Calculated properties

- LiI (space group P63mc): CHGNet 0.3.0 (machine-learned potential) V/N 34 Å³ per atom [measured: LiI (Fm-3m): volume = 27.00 Å³/atom (diffraction)]
- PbZnSe2 (space group P3m1): rev-vdW-DF2 V/N 30 Å³ per atom
- magnesium metasilicate (space group C2/m, #12), +2.25% axial strain in the [010] direction: DFT (PBE) V/N 10 Å³ per atom [measured: unstrained MgSiO3 (Pbca): volume = 10.42 Å³/atom (diffraction)]
- sodium molybdenum tungsten oxide Na4MoWO8 (space group F-43m, #216), +1.2% axial strain in the [110] direction: r2SCAN meta-GGA V/N 13 Å³ per atom